formula, symmetry, theory, remark, mean atomic volume [Å3/atom], expt.
Ni6MnFe5, No. 8, MEAM (force field), -, 11.5, -
Ta3Zr3GaBi2, No. 189, DFT-LDA, doubtful: the cell's symmetry or starting geometry may have kept it from a lower structure, 20.2, -
Rb6Li2Ag4Bi3Sb, No. 8, DFT (PBEsol), -, 34.8, -
Zr4Pd3PtSnGeSi2, No. 8, DFT (PBEsol), -, 19.2, -
Ti2WCu, No. 123, r2SCAN+SOC, -, 15.2, -
TaSn2S3TeSe2, No. 8, rev-vdW-DF2, -, 25.1, -
Sc4Sb2PS, No. 65, hybrid DFT (HSE06), -, 21.9, -
BeZn3SeTe3, No. 8, DFT (r2SCAN), -, 25.6, -
Y4Ni3Ga, No. 25, PET-OMat-S (machine-learned potential), -, 21.0, -
ZrNbW4Cr2N4, I4mm, SevenNet-0 (machine-learned potential), -, 11.8, -
MgTiZn2, No. 225, DFT (PBEsol), -, 15.6, -
ScAlO3 perovskite, No. 62, SevenNet-0 (machine-learned potential), -, 9.6, "volume = 9.30 Å³/atom (293 K, diffraction)"
PbSnO3, I4/mcm, MACE-MPA-0 (machine-learned potential), -, 14.0, PbSnO3 (Fd-3m): volume = 15.39 Å³/atom (diffraction)
Sn6CuAg5, No. 148, PET-MAD-S 1.6 (machine-learned potential), -, 22.5, -
Ta3Mo4, R-3m, PET-MAD-S 1.6 (machine-learned potential), -, 16.6, -
Hf4Nb3C7, C2/m, PET-MAD-S 1.6 (machine-learned potential), -, 11.8, -
ScMo2Al4, No. 139, hybrid DFT (HSE06), -, 16.4, -
PdSi3P2, No. 1, PET-MAD-S 1.6 (machine-learned potential), -, 17.1, -
CsRbSn2Bi2, No. 8, DFT (PBEsol), -, 41.1, -
Li9Si2Ge, No. 71, MACE-MPA-0 (machine-learned potential), -, 15.0, -
InSe2, No. 12, MACE-MPA-0+D3(BJ) (machine-learned potential), -, 26.0, -
AgBO2, No. 15, r2SCAN+D3(BJ), -, 12.0, -
SrCa5Ni3Si9, No. 38, DFT (r2SCAN), -, 20.1, -
TaVCrCo, No. 139, DFT (PBEsol), -, 13.0, -
TiNbRuAl5, No. 123, DFT (r2SCAN), -, 15.3, -
PtPd3As, No. 12, N12, -, 15.7, -
Y2RuNi, No. 225, DFT (r2SCAN), -, 19.4, -
In6Te4SeS3, No. 1, DFT (PBEsol), -, 26.3, -
NaAlPo2, I4/mcm, PET-MAD-S 1.6+D3(BJ) (machine-learned potential), -, 31.0, -
La2Cu2Al3Ga3, C2, DFT (r2SCAN), -, 19.2, -
Ba2HfSe4, No. 139, r2SCAN+D3(BJ), -, 30.8, -
RhAl3, No. 194, DFT (PBEsol), -, 15.1, -